Computed values

1. Cu2NaPSe4 [I-42m]: GGA-PBEsol hole mass (harmonic mean over directions) 0.731 m_e
2. BiInRb2 [Cmcm]: MACE-MPA-0 (machine-learned potential) lowest optical phonon at the zone centre (negative if imaginary) -66.26 cm⁻¹
3. copper thiophosphate (Cu3PS4) [I-42m]: r²SCAN volume 17.2 Å³ per atom; vs measured: Cu3PS4 (Pmn21): volume 17.52 Å³/atom (diffraction)
4. Au3Ag3Sn2 [P-6m2]: GGA-PBEsol formation energy -0.07 eV per atom